We ran r2SCAN meta-GGA on monoclinic CrAgO3F (space group C2/m, No. 12) (remark: without LO-TO splitting) and found that its highest phonon wavenumber at q = 0 (without LO–TO splitting) is 986 cm⁻¹.

When cubic Be5Pd (space group F-43m, No. 216) is calculated with r2SCAN meta-GGA (remark: without LO-TO splitting), the highest phonon wavenumber at q = 0 (without LO–TO splitting) is 872 cm⁻¹.

We ran r2SCAN meta-GGA on rhombohedral InZr2P3O12 (space group R-3c, No. 167) (remark: without LO-TO splitting) and found that its highest phonon wavenumber at q = 0 (without LO–TO splitting) is 1213 cm⁻¹.

We ran r²SCAN+U on NiSn(SO4)2 (space group C2/m) (remark: has imaginary modes; without LO-TO splitting) and found that its highest phonon wavenumber at q = 0 (without LO–TO splitting) is 1246 cm⁻¹.

When rhombohedral Bi2TeS2 (space group R3m, No. 160) is calculated with r²SCAN+rVV10 (remark: without LO-TO splitting), the highest phonon wavenumber at q = 0 (without LO–TO splitting) is 244 cm⁻¹.

When orthorhombic WAlO4 (space group Cmmm, No. 65) is calculated with PBEsol+U (remark: without LO-TO splitting), the highest phonon wavenumber at q = 0 (without LO–TO splitting) is 851 cm⁻¹.

When orthorhombic ZrAg2BaS4 (space group I222, No. 23) is calculated with r²SCAN+rVV10 (remark: without LO-TO splitting), the highest phonon wavenumber at q = 0 (without LO–TO splitting) is 357 cm⁻¹.

We ran r2SCAN meta-GGA on tetragonal URh2O6 (space group P42/mnm, No. 136) (remark: without LO-TO splitting) and found that its highest phonon wavenumber at q = 0 (without LO–TO splitting) is 728 cm⁻¹.

We ran r²SCAN+rVV10 on monoclinic BiBr2Cl (space group C2/m, No. 12) (remark: without LO-TO splitting) and found that its highest phonon wavenumber at q = 0 (without LO–TO splitting) is 213 cm⁻¹.

When monoclinic calcium wolframate (space group P2/c, No. 13) is calculated with r2SCAN meta-GGA (remark: without LO-TO splitting), the highest phonon wavenumber at q = 0 (without LO–TO splitting) is 911 cm⁻¹. Experimentally, CaWO4 (I41/a) has a highest zone-centre phonon of 910 cm⁻¹ (spontaneous Raman).

We ran r2SCAN meta-GGA on cubic Ir3Fe (space group Pm-3m, No. 221) (remark: without LO-TO splitting) and found that its highest phonon wavenumber at q = 0 (without LO–TO splitting) is 199 cm⁻¹.

We ran r²SCAN+U on rhombohedral GaNiF6 (space group R-3, No. 148) (remark: without LO-TO splitting) and found that its highest phonon wavenumber at q = 0 (without LO–TO splitting) is 637 cm⁻¹.

We ran r²SCAN+rVV10 on rhombohedral ScCuTe2 (space group R3m, No. 160) (remark: without LO-TO splitting) and found that its highest phonon wavenumber at q = 0 (without LO–TO splitting) is 264 cm⁻¹.

We ran r2SCAN meta-GGA on calcite-type indium(III) borate (remark: without LO-TO splitting) and found that its highest phonon wavenumber at q = 0 (without LO–TO splitting) is 1239 cm⁻¹.

We ran r2SCAN meta-GGA on hexagonal CuMg2Ca2P3 (space group P63/mmc, No. 194) (remark: without LO-TO splitting) and found that its highest phonon wavenumber at q = 0 (without LO–TO splitting) is 364 cm⁻¹.

When rhombohedral Co3O7P (space group R3m, No. 160) is calculated with r²SCAN+U (remark: has imaginary modes; without LO-TO splitting), the highest phonon wavenumber at q = 0 (without LO–TO splitting) is 1100 cm⁻¹.

We ran r2SCAN meta-GGA on rock-salt NaCl (space group Fm-3m, No. 225) (remark: without LO-TO splitting) and found that its highest phonon wavenumber at q = 0 (without LO–TO splitting) is 174 cm⁻¹. Experimentally, NaCl (Fm-3m) has a highest zone-centre phonon of 164 cm⁻¹ (film, far-infrared transmission).

When monoclinic Al2GaTe3 (space group C2/m, No. 12) is calculated with r²SCAN+rVV10 (remark: without LO-TO splitting), the highest phonon wavenumber at q = 0 (without LO–TO splitting) is 422 cm⁻¹.

We ran r²SCAN+U on tetragonal MnNiTeO6 (space group P42nm, No. 102) (remark: without LO-TO splitting) and found that its highest phonon wavenumber at q = 0 (without LO–TO splitting) is 760 cm⁻¹.

We ran r²SCAN+U on cubic Cr2Cu3CaSb2O12 (space group Pn-3, No. 201) (remark: without LO-TO splitting) and found that its highest phonon wavenumber at q = 0 (without LO–TO splitting) is 724 cm⁻¹.

We ran r2SCAN meta-GGA on monoclinic yttrium oxysulphate (space group C2/c, No. 15) (remark: without LO-TO splitting) and found that its highest phonon wavenumber at q = 0 (without LO–TO splitting) is 1178 cm⁻¹.

We ran r2SCAN meta-GGA on alpha-eucryptite (AlLiSiO4) (remark: without LO-TO splitting) and found that its highest phonon wavenumber at q = 0 (without LO–TO splitting) is 1057 cm⁻¹.

When tetragonal InTe (space group I4/mcm) is calculated with r²SCAN+rVV10 (remark: has imaginary modes; without LO-TO splitting), the highest phonon wavenumber at q = 0 (without LO–TO splitting) is 189 cm⁻¹.

We ran r2SCAN meta-GGA on hexagonal SnPdLa (space group P-62m, No. 189) (remark: without LO-TO splitting) and found that its highest phonon wavenumber at q = 0 (without LO–TO splitting) is 167 cm⁻¹.